Calculated properties

MgSc2S4 thiospinel
functional: PET-MAD-S 1.6+D3(BJ) (machine-learned potential)
cell volume per atom: 21 Å³ per atom
observed: volume 21.43 Å³/atom (diffraction)

hexagonal SbAsP2Cl2 in P-6m2, no. 187
functional: PBE+D3(BJ)
electronic density of states near the Fermi level (within about 0.2 eV): 0.554 states/eV per atom

tetragonal Cd2SiO4 in I4/mmm, no. 139
functional: MACE-MPA-0 (machine-learned potential)
ΔH_f: -1.7 eV atom⁻¹

Li2ZnTiH8 in P-1, +1.5% uniaxial strain along [001]
functional: PBEsol
cell parameter a: 5.310 Å
b: 5.715 Å
c lattice constant: 7.353 Å
theoretical density: 2.260 g/cc
mean nearest-neighbour distance: 1.751 Å
shortest H–X distance (X in the first shell): 1.575 Å

Ce2YScO6 in P3m1
functional: PBEsol
theoretical density: 6.270 g/cc
mean nearest-neighbour distance: 2.230 Å
cell parameter a: 3.679 Å
c lattice constant: 11.52 Å
⟨d_NN⟩ (Sc site, 4-fold coordination): 2.114 Å

rhombohedral Ni2OSe in R-3m, no. 166
functional: PET-OMat-S (machine-learned potential)
bulk elastic modulus: 97 GPa

CTe3O in Cm
functional: rev-vdW-DF2
ΔH_f: 0.4 eV atom⁻¹

rhombohedral ordered Ga0.5Al1.5O3 in R-3, no. 148
functional: MACE-MPA-0+D3(BJ) (machine-learned potential)
ΔH_f: -2.9 eV atom⁻¹

tetragonal ordered Zr0.5Ti0.5O2 in I-4m2, no. 119, ε_[110] = +0.5%, uniaxial
functional: PBEsol
cell volume per atom: 13 Å³ per atom

W in Im-3m
functional: PBEsol+SOC
second-order elastic constant C44: 155.2 GPa
observed: C44 151.4 GPa (single crystal)

tetragonal CoPtPd2Ni4 in P4mm, no. 99
functional: PET-OMat-S (machine-learned potential)
remark: without LO-TO splitting
highest optical phonon frequency at Γ: 256 1/cm

monoclinic Rb2Mg8YLuSb8 in C2/m, no. 12
functional: PBEsol
remark: doubtful: the gap is so narrow that the bands may be inverted
harmonic mean of the directional hole effective masses: 0.187 m_0